Calculated properties

1. AlLaPt (space group P4/nmm): MACE-MPA-0 (machine-learned potential) softest optical mode frequency at q = 0 (negative if unstable) 60.76 cm^-1
2. alpha-silicon nitride, +4.5% shear deformation between [0001] and [11-20]: evGW@r2SCAN theoretical band gap 6.73 eV [experiment: unstrained Si3N4 (P31c): optical gap = 5.6 eV (powder, diffuse reflectance edge)]
3. ZrAgSn (space group I4mm): DFT-LDA volume per atom 19.7 Å3/atom
4. AlIn4P4Sb (space group P1): r2SCAN meta-GGA volume per atom 26.2 Å3/atom
5. Y2Si3Al3 (space group Pmmm): MACE-MPA-0 (machine-learned potential) bulk modulus 81 GPa
6. GaAl3P3Sb (space group Pmm2): OFR2 volume per atom 22.3 Å3/atom
7. ZrTi2InC (space group P4/mmm): N12 enthalpy of formation -0.58 eV/atom
8. RhIn (space group P63/mmc): PBEsol+DMFT theoretical band gap 0.00 eV
9. La2IrPd (space group Amm2): r2SCAN meta-GGA calculated density 9.736 g/cm³, mean nearest-neighbor separation 2.978 angstrom, lattice parameter a 4.461 angstrom, b-axis lattice constant 3.991 angstrom, lattice constant c 11.04 angstrom, d_avg (Ir site to first-shell neighbours) 2.954 angstrom
10. Li2BaI4 (space group C2/m): HSE06 hybrid DFT (remark: doubtful: two programs disagree under PBEsol) theoretical minimum vertical band gap 5.051 eV
11. FrAgCu2Se2 (space group C2/m): r2SCAN meta-GGA softest optical mode frequency at q = 0 (negative if unstable) 43.90 cm^-1, direction-averaged optical dielectric constant 4.773, polarization-averaged long-wavelength refractive index 2.185
12. Ba2LiAuAs2 (space group P-6m2): DFT (PBEsol) softest optical mode frequency at q = 0 (negative if unstable) 63.25 cm^-1